Task: estimate the r2SCAN+rVV10 result for Tm2GeTe4 in Pc (remark: 4f moments left out).
Answer: net spin moment 0.00 μB per atom

Task: estimate the r2SCAN+U result for CuNi2PtO5 in Cmmm.
Answer: heat of formation -0.94 eV/atom

Task: estimate the r2SCAN+U+rVV10 result for CoTa2O7 in P-1.
Answer: heat of formation -2.45 eV/atom

Q: What does HSE give for CuMg2GaS4 in I-42m?
A: The calculated direct gap Eg^dir is 2.96 eV and the calculated band-gap energy (incl. SOC) is 2.95 eV.

Q: What does HSE06+D3 give for Cd7GeTe8 in P3m1?
A: The calculated band-gap energy (incl. SOC) is 0.84 eV, the calculated density is 5.75 g/cc and the energy above the convex hull of competing phases is 69 meV atom⁻¹.

Q: What does HSE06 fit to orders give for Cu2MoO5 in I41/a (transition: Néel)?
A: The Weiss temperature θ from exchange constants fitted to HSE06 spin-configuration energies is 5 K.

Task: estimate the r²SCAN result for Cr3Pd in Pm-3n.
Answer: calculated density 7.57 g/cc, cohesion energy 3.55 eV/atom and total density of states (TDOS) at EF 1.003 per eV per atom

Q: What does r2SCAN+rVV10 give for LaThC in R3m?
A: The net spin moment is 0.22 μB per atom.

Task: estimate the r²SCAN result for K4CuSb3 in P21.
Answer: average volume per atom 36.9 A^3/atom

Q: What does PBEsol+DMFT at 600 K with a fixed double counting, paramagnetic give for Ti3CrCo4GeSi3 in Pm (double counting: fixed, bands: pbesol, kelvin: 600)?
A: The gap in the paramagnetic DMFT spectral function is 0.0 eV, the long-time μ_loc (DMFT) is 1.90 μ_B and the instantaneous on-site magnetic moment m_inst (DMFT) is 2.71 μ_B.

Q: What does PBEsol+DMFT at 600 K with a fixed double counting, paramagnetic give for NiVTe2 in Pmna (double counting: fixed, bands: pbesol, kelvin: 600)?
A: The gap in the paramagnetic DMFT spectral function is 0.0 eV, the ratio of the DMFT effective mass to the band mass is 1.70, the DMFT electronic specific heat coefficient per formula unit is 11.8 mJ/(mol K²), the maximum persistent local magnetic moment along one axis in the paramagnetic state (DMFT) is 0.90 μ_B and the largest equal-time local moment along one axis in DMFT is 2.15 μ_B.

Task: estimate the r²SCAN result for LuRhO3 in Pnma.
Answer: calculated density 9.73 g/cc, energy above the convex hull of competing phases -34 meV atom⁻¹ and cohesion energy 6.03 eV/atom

Q: What does vdW-DF-cx give for GaSe in C2/m?
A: The average volume per atom is 23.5 A^3/atom.
As measured, GaSe (P63/mmc) has a volume of 24.24 Å³/atom (diffraction).

Task: estimate the r²SCAN result for CaSi2Sb in P21.
Answer: average volume per atom 25.8 A^3/atom

Task: estimate the r²SCAN result for crednerite CuMnO2.
Answer: maximum local magnetic moment 3.26 μ_B, saturation magnetisation μ_0M_s 0.00 T and energy of the lowest non-ferromagnetic order relative to the ferromagnetic state -49 meV per magnetic atom
Measurements on it find an ordered moment of 3.03 μB (for Mn, 4 K, neutron powder diffraction).

Q: What does HSE06, with r2SCAN's spin-orbit correction give for Cu3In3Ga2P2S6 in I-42m (light: 638, lifetime: 1, gap: HSE06, bands: semilocal)?
A: The calculated bandgap of the PV cell absorber is 1.59 eV.